Computed values

MgZrN2 (space group P4/mmm) | r2SCAN | bulk modulus 217 GPa
Cs2 O8 P2 Zr1 (space group P-3m1) | r2SCAN+rVV10 | volume 18.5 Å³ per atom
FeSbO4 (space group Cm) | r2SCAN+U | largest atomic moment 4.01 μB | magnetisation 0.29 T | lead of parallel spins over the best other order -75 meV per magnetic atom
Hf3Pt15Cu2 (space group P4mm) | PBE | formation energy -0.67 eV per atom
Ce1 Co4 P2 (space group Cmmm) | r2SCAN | volume 13.7 Å³ per atom
Ba1 Ga1 Ge5 (space group I-4m2) | r2SCAN | density 5.42 g/cm³ | cohesive energy 3.65 eV/atom | states at Fermi level 0.334 per eV per atom
Pt1 Sb2 Y6 (space group P-62m) | r2SCAN | largest atomic moment 0.38 μB | magnetisation 0.20 T | size of the spin polarisation at Fermi level 33 % | lead of parallel spins over the best other order 55.9 meV per magnetic atom
As1 Ba1 Ge1 Mn2 (space group P4/mmm) | PBE | largest atomic moment 3.19 μB | magnetisation 0.00 T | size of the spin polarisation at Fermi level 0.0 % | lead of parallel spins over the best other order -138 meV per magnetic atom
Mn2 O21 S6 (space group R3), transition: Curie | r2SCAN fit to orders | mean-field Curie temperature by the fit to orders 39 K | Curie-Weiss temperature by the fit to orders 35 K | magnon bandwidth by the fit to orders 11 meV | spin-wave stiffness by the fit to orders 30 meV Å²
barium pentafluoroaluminate (BaAlF5) (space group P2_1) | r2SCAN | bulk modulus 53 GPa
K1 La1 Te2 (space group Fd-3m) | PBE | net magnetic moment 0.00 μB per atom
P1 S1 U1 (space group P4/nmm) | r2SCAN | energy above competing phases -76 meV/atom
Ga1 O6 Sm3 (space group Cmc2_1) | HSE06 | formation energy -3.21 eV per atom
CuFeVO5 (space group C2/c) | r2SCAN+U | formation energy -1.74 eV per atom
rhombohedral antimony triiodide (space group R-3) | HSE06 | theoretical band gap 2.61 eV [expt.: band gap = 2.1 eV (single crystal, 295 K, optical absorption)]
SrSO4·H2O (space group P32) | DD-r2SCANH with spin-orbit coupling | theoretical band gap 10.28 eV